Simulation summary

Crystal & Space group & Functional & Result & measured \\
\hline
Ba2SrSn2As4 & C2/m & r²SCAN+rVV10 & average net Bader charge per Ba atom 1.34 e; average net Bader charge per Sr atom 1.41 e; average net Bader charge per Sn atom 0.41 e; average net Bader charge per As atom -1.23 e & - \\
orthorhombic Ti$_{2}$TaPt$_{3}$ & Imma & DFT-r2SCAN & resistivity × MFP, worst axis 13.3 ×10⁻¹⁶ Ω m²; spin polarization of the current 9 % & - \\
rhombohedral Ca$_{2}$Cu$_{2}$Zn$_{15}$ & R-3m & DFT-r2SCAN & electronic density of states at the Fermi level N(E$_{F}$) 0.30 per eV per atom & - \\
tetragonal Sc$_{3}$C$_{4}$ & P4/mnc & DFT-r2SCAN & bulk modulus K 143 GPa & bulk modulus = 144 GPa \\